Computed values

Q: What does r²SCAN give for Ga2Ir4CrMg (P4/mmm)?
A: The principal EFG component V_zz at the Ir site is 2.73 ×10²¹ V/m², the EFG asymmetry parameter η at the Ir site is 0.42, the magnitude of C_Q(Ir) is 53.8 MHz and the highest-frequency Ir NQR line is 27.7 MHz.

Task: estimate the r2SCAN+rVV10 result for SnCdAg2SeS3 (Cm).
Answer: Ag a-axis RMS displacement at 298 K 0.217 angstrom, u_rms(Ag) along b at 298 K 0.261 angstrom, rms thermal displacement of Ag atoms parallel to c at 298 K 0.211 angstrom, Cd a-axis RMS displacement at 298 K 0.152 angstrom, u_rms(Cd) along b at 298 K 0.146 angstrom and rms thermal displacement of Cd atoms parallel to c at 298 K 0.168 angstrom

Q: What does r²SCAN give for Zn5PtLa6 (Cmmm)?
A: The principal EFG component V_zz at the Pt site is -6.75 ×10²¹ V/m² and the EFG asymmetry parameter η at the Pt site is 0.47.

Q: What does r²SCAN give for a Cr3Zr/a-SiO2 stack (remark: a learned potential made the glass)?
A: The work of adhesion W_ad for rigid separation is 2.173 J m⁻².

Q: What does r2SCAN with HSE06 band edges give for a Cd_Ag center in MnAgO4 (P21/c) (chemical potential limit: equilibrium with host decomposition phases) (remark: further charges may be stable)?
A: The defect formation energy at the valence band maximum (q = +1) is -0.25 eV.

Task: estimate the r2SCAN+SOC result for holes in the valence band of InTeSe3 (P21/m) (remark: The undoped crystal's own electrons and holes change the coefficient by 10 μV/K or more up to 10²¹ per cm³ at 300 K, up to 10²¹ at 600 K and up to 10²¹ at 900 K, and the second set's often at heavier doping and lower temperature too. Those values hang on the overlap, and on giving electrons and holes the same relaxation time. r2SCAN can close a real gap. HSE06 gives these bands no gap).
Answer: Seebeck coefficient (1e+21 cm⁻³ doping, 900 K) 46 μV K⁻¹

Q: What does GW (G₀W₀@HSE06) give for SnHgCu2Te2S2 (C2)?
A: The theoretical E_g^dir is 0.66 eV.

Task: estimate the rev-vdW-DF2 result for marcasite-type OsSb2.
Answer: formation energy 0.03 eV/atom
In the lab, it shows a formation enthalpy of -0.0767 eV/atom (powder, high-temperature direct synthesis calorimetry).